Simulation summary

Calculations on DyYF6 [P321] with r²SCAN yield an elastic shear modulus of 61 GPa and a Young modulus of 159 GPa.

With r²SCAN, we obtain for VCoAs [F-43m] a K0 of 160 GPa.

With r²SCAN, we obtain for Co2WAl [Fm-3m] (elements: metals) a lowest E_f (antisite pair) of -0.27 eV.

With r²SCAN, we obtain for Fe2As [R-3m] a ΔEf of -0.04 eV atom⁻¹.

With r2SCAN+rVV10, we obtain for the ZnGa2S4 (001) surface [Pnma] an E_surf of 0.27 J/m^2.

Calculations on Au2Ir3Te9 [Cmcm] with r²SCAN yield a K0 of 80 GPa.

With r2SCAN+rVV10, we obtain for P4O6 [P2_1/m] a mean atomic volume of 16.3 Å3/atom. Experimentally, it has a volume of 16.60 Å³/atom (diffraction).

Calculations on the V5B2HS (001) surface [I4/mcm] (same facet, different termination) with r²SCAN yield an E_surf of 2.04 J/m^2.